Formula; Symmetry; Case; Method; Result; experiment
sapphire (Al₂O₃); -; (0001) slab, slab thickness = 6.6 Å; PBE0@PBE; calculated Eg (direct) 7.344 eV; bulk Al2O3 (R-3c): band gap 8.8 eV
BiGaMg₄; R-3m, No. 166; -; PET-MAD-S 1.6 (machine-learned potential); V/N 25.0 Å³/atom; -
GeWO₅; Cm, No. 8; -; PBEsol; V/N 11.6 Å³/atom; -
RuTaZr₂O₈; Imm2, No. 44; -; SevenNet-0 (machine-learned potential); "GH 61.69 GPa; E_Hill 167.2 GPa; maximum zone-centre phonon frequency ω_max of the modelled cell 702.5 1/cm; polycrystalline Poisson's ratio ν (Hill average) 0.355; isotropic aggregate VP 6.456 km s⁻¹; S-wave velocity of the polycrystalline material 3.061 km s⁻¹"; -